DFT results

## InY6Li (P-6m2)
PBEsol results
volume per atom: 27.9 Å³/atom

## Pb (Im-3m)
PBEsol results
volume per atom: 29.7 Å³/atom
expt.: Pb (Fm-3m): volume = 30.32 Å³/atom (diffraction)